First-principles data

r²SCAN predicts that Ce2Pt7Si4 [Pnma] has an average volume per atom of 17.3 A^3/atom.

r²SCAN gives AgAu2Al2 intermetallic [P-1, No. 2] an average volume per atom of 16.9 A^3/atom.

r2SCAN+U gives cesium iron molybdenum oxide (CsFeMo2O8) [P-3m1, No. 164] an average volume per atom of 19.0 A^3/atom.

r²SCAN predicts that Tl2CrO4 [Pnma] has an average volume per atom of 18.0 A^3/atom. In the lab, it shows a volume of 17.91 Å³/atom (diffraction).

r²SCAN gives Ba5Ge4 [C2/m] an average volume per atom of 34.9 A^3/atom.

r²SCAN predicts that Ti4NbMn5 intermetallic [P4/mmm, No. 123] has an average volume per atom of 13.9 A^3/atom.

r2SCAN+rVV10 predicts that Gd2CI2 [P-3m1] has an average volume per atom of 27.7 A^3/atom.

r2SCAN+rVV10 gives I5IrTe8 [P-1, No. 2] an average volume per atom of 35.9 A^3/atom.

r²SCAN gives FeNiGaAl intermetallic [F-43m, No. 216] an average volume per atom of 12.0 A^3/atom.

r²SCAN gives copper gold germanide (Cu2Au2Ge) [C2/m, No. 12] an average volume per atom of 15.1 A^3/atom.

r²SCAN predicts that Ta5Al4 intermetallic [P63/mcm, No. 193] has an average volume per atom of 16.7 A^3/atom.

r2SCAN+rVV10 predicts that rubidium lithium neptunium telluride (RbLiNpTe3) [Cmcm, No. 63] has an average volume per atom of 33.9 A^3/atom.

r²SCAN gives lithium cerium uranium nitride (Li6CeU2N6) [P-3, No. 147] an average volume per atom of 12.0 A^3/atom.

r²SCAN predicts that YAuGa4 intermetallic [Cmcm, No. 63] has an average volume per atom of 18.9 A^3/atom.

r²SCAN predicts that CaPdCuAl intermetallic [R3m, No. 160] has an average volume per atom of 20.0 A^3/atom.

r²SCAN predicts that Sc2Ru2Ga intermetallic [Immm, No. 71] has an average volume per atom of 17.5 A^3/atom.